{"formula": "HMnOI", "sg": "#36", "xc": "HSE", "magnetic moment [μB/atom]": 0.00}
{"formula": "ordered Fe₃Al₀.₇₅Ga₀.₂₅", "sg": "#44", "case": "spins alternating (010) planes", "xc": "HLE17", "magnetic moment [μB/atom]": 0.00}
{"formula": "RuCrSb₂", "sg": "#26", "case": "spins 90° spiral", "xc": "AM05", "magnetic moment [μB/atom]": 0.00}
{"formula": "HfRuNi₄", "sg": "#216", "xc": "MS1", "magnetic moment [μB/atom]": 0.35}
{"formula": "CrRh₆Sn", "sg": "#123", "xc": "rVV10", "magnetic moment [μB/atom]": 0.09}
{"formula": "Ba₂RuCdO₆", "sg": "#225", "xc": "r²SCAN", "magnetic moment [μB/atom]": 0.20}
{"formula": "Zn4CoIr7", "sg": "C2", "xc": "r²SCAN", "magnetic moment [μB/atom]": 0.21}
{"formula": "FeAgO₄", "sg": "#82", "xc": "HSE", "magnetic moment [μB/atom]": 0.17}
{"formula": "Fe2Pd3Au", "sg": "P4/mmm", "case": "spins alternating (110) planes", "xc": "OFR2", "magnetic moment [μB/atom]": 0.00}
{"formula": "Rb₂CuMnCl₆", "sg": "#164", "xc": "LDA", "magnetic moment [μB/atom]": 0.40}
{"formula": "Fe₃Ge", "sg": "#221", "case": "+1% biaxial strain in the (001) plane", "xc": "LDA", "magnetic moment [μB/atom]": 1.56, "measured": "unstrained Fe3Ge (Pm-3m): net moment 1.65 μB/atom (by magnetisation measurements)"}
{"formula": "CaUSi₄", "sg": "#51", "xc": "EV93", "remark": "not the ground state", "magnetic moment [μB/atom]": 0.32}
{"formula": "B20 manganese monogermanide", "case": "+3% uniaxial strain along [001]", "xc": "LDA", "magnetic moment [μB/atom]": 1.00, "measured": "unstrained MnGe (cubic B20 (FeSi type), P213): saturation moment per atom 1 μB (ceramic, high-field magnetisation)"}
{"formula": "TaVGe", "sg": "P-62m", "xc": "r²SCAN", "magnetic moment [μB/atom]": 0.42}
{"formula": "Mn₃Fe₆Co₂Ni₄", "sg": "#2", "xc": "GGA-PBEsol", "remark": "doubtful", "magnetic moment [μB/atom]": 0.70}
{"formula": "BiTl₂FeO₆", "sg": "#1", "case": "spins parallel", "xc": "HISS", "magnetic moment [μB/atom]": 0.50}